Crystal, Symmetry, Case, Functional, Result, experiment
HgZnTe2, "P-4m2, no. 115", -, DFT-r2SCAN, ε_elec from r2SCAN 10.44, -
B2 MnNi, -, -, DFT-r2SCAN, E_f -0.29 eV per atom, -
Ti3MoC3, Cmcm, -, DFT-r2SCAN, crystal density 5.81 g/cm³; ΔE vs. competing phases 81 meV atom⁻¹; atomization energy per atom 6.83 eV per atom; density of states at the Fermi level 0.28 per eV per atom, -
Cd3BeSe4, I-42m, -, DFT-HSE06, calculated band gap 2.07 eV, -
monoclinic lanthanum niobate, -, -, DFT-r2SCAN, crystal density 5.85 g/cm³; ΔE vs. competing phases -84 meV atom⁻¹; atomization energy per atom 7.05 eV per atom, "density = 5.906 g/cm³ (monoclinic, powder, X-ray density, XRD unit cell)"
K2TeBr2Cl4 (010), "P2_1/c, no. 14", -, r2SCAN+rVV10, surface energy per unit area 0.19 J m⁻², -
CaTi2SnO6, "Pmn2_1, no. 31", -, DFT-r2SCAN, crystal density 4.87 g/cm³; ΔE vs. competing phases 97 meV atom⁻¹; atomization energy per atom 6.09 eV per atom, -
Mn2Ga3 (001), "I4/mmm, no. 139", -, DFT-r2SCAN, work function 4.76 eV, -
LiPd, P-6m2, (11-20) surface, DFT-r2SCAN, work function 3.49 eV, -
V72MnGe23N24, "Fmm2, no. 42", -, DFT-PBEsol, crystal density 6.89 g/cm³; ΔE vs. competing phases 10 meV atom⁻¹; density of states at the Fermi level 0.72 per eV per atom, -
Mg4(CN2)N2, "Pnma, no. 62", -, DFT-r2SCAN, calculated band gap 2.54 eV, -
ThFeAsN, "P4/nmm, no. 129", copper interstitial, DFT-r2SCAN, E_bind (single Cu interstitial) -2.25 eV; effective volume of one added copper atom 18.8 Å3; change in the cell's net magnetic moment due to a single copper interstitial 1 Bohr magnetons, -
Ce4Sb3, "I-43d, no. 220", -, DFT-r2SCAN, bulk elastic modulus 56 GPa, -
Sb4(BO4)(PO4)(SO4)2, "Cm, no. 8", no spin, vdW-DF-cx, crystal density 4.31 g/cm³, -
LaGaTe2, "Cmcm, no. 63", -, r2SCANh, volume 33.2 Å3/atom, -
CaMg2N2 (calcium magnesium nitride), "P-3m1, no. 164", -, r2SCANh, calculated band gap 3.42 eV, "band gap = 3.25 eV (powder, optical reflectance)"
Pd5AgTe, "P4/mmm, no. 123", -, DFT-r2SCAN, modulus of rigidity 40 GPa; Young modulus 110 GPa, -
LaYO2(O2), "Cm, no. 8", -, DFT-r2SCAN, crystal density 5.71 g/cm³; ΔE vs. competing phases 28 meV atom⁻¹; atomization energy per atom 6.39 eV per atom, -
B2 AuZn (110), -, -, DFT-r2SCAN, work function 4.84 eV, -
MnTe (manganese telluride), "F-43m, no. 216", -, r2SCAN+rVV10, maximum local moment m_max 4.34 Bohr magnetons; μ_0M_s 0.00 T; energetic preference for ferromagnetism over the lowest-lying alternative ordering -110 meV per magnetic atom, "MnTe (NiAs type, P63/mmc): ordered moment = 5 μB (for Mn)"
InSbSe, P-3m1, -, r2SCANh, "calculated smallest direct band-gap energy E_g,dir 0.81 eV; calculated E_g (with SOC) 0.66 eV; crystal density 5.27 g/cm³; ΔE vs. competing phases 12 meV atom⁻¹", -
Zr3SnO7, P21, -, DFT-r2SCAN, total magnetic moment per atom 0.00 μB/atom, -
chalcopyrite silver gallium sulfide, "I-42d, no. 122", -, DFT-HSE06, N_v*K* for holes (HSE06) 1.2; smallest eigenvalue of the HSE06 hole effective mass tensor 0.69 m_e; m_h* in the heaviest direction (HSE06) 1.23 m_e; minimum vertical separation between the two highest valence bands near the VBM (HSE06) 0.20 eV; assured HSE06 complexity factor for holes 1.2; assured hole density-of-states effective mass (HSE06) 1.13 m_e, -
CdMoTeO6 (cadmium telluromolybdate), "P-42_1m, no. 113", -, "r2SCAN+U, scaled to measurement", r²SCAN+U emission energy E_em of Mn²⁺ 2.03 eV, -